Calculations on Gd2Ni12As7 in P-6 with PBE+U yield a magnetic moment of 0.00 Bohr magnetons per atom. With PBE, we obtain for Mg2GeTiO6 in Cc (using the Mg2GeSiO6 cell parameters) a hole effective mass mh* harmonically averaged over directions of 3.232 mₑ. Calculations on MgCdZnO3 in P21 with MACE-MPA-0+D3(BJ) (machine-learned potential) (remark: without LO-TO splitting) yield an ω_max(Γ) of 575 cm^-1. With PBE, we obtain for FeB-type HfSi in Pnma (ε = +1% along [100], all other strain components zero) a density of electronic states g(E) within roughly 0.2 eV on either side of the Fermi level of 0.227 states/eV per atom, an elastic strain energy of 1.242 meV per atom and a uniaxial stress (+ tensile, − compressive) of 2.353 GPa. With HSE06@PBE, we obtain for rock salt NaBr (+2.4% (001) biaxial strain) a computed Eg (direct) of 5.052 eV. Experiment gives unstrained NaBr (rock-salt, Fm-3m) a band gap of 7.5 eV (approximate). With SevenNet-0 (machine-learned potential), we obtain for ZrNbSi2O8 in I-4m2 a mean atomic volume of 11.1 Å³/atom. With PBEsol, we obtain for RuCoAl2 in P4/mmm (-2.4% biaxial strain in the (001) plane) (remark: without LO-TO splitting) an ω_max(Γ) of 388 cm^-1. With LDA, we obtain for tantalum ruthenium oxide (TaRuO4) in P2_1/c a maximum spin magnetic moment on a single atom of 0.002 μB. With PBE, we obtain for cubic NbKO3 a computed E_gap of 1.53 eV. Calculations on bixbyite Al2O3 in Ia-3 with SevenNet-l3i5 (machine-learned potential) yield a mean atomic volume of 9.0 Å³/atom. As measured, Al2O3 (R-3c) has a volume of 8.48 Å³/atom (diffraction). Calculations on Hg3S2Se in Imm2 with r2SCAN+D3(BJ) yield an incompressibility of 58 GPa. With PBE+D3(BJ), we obtain for indium gallium aluminum arsenide (In2Ga3AlAs6) in Cm (+1.5% (001) biaxial strain) a computed Eg (direct) of 0.171 eV.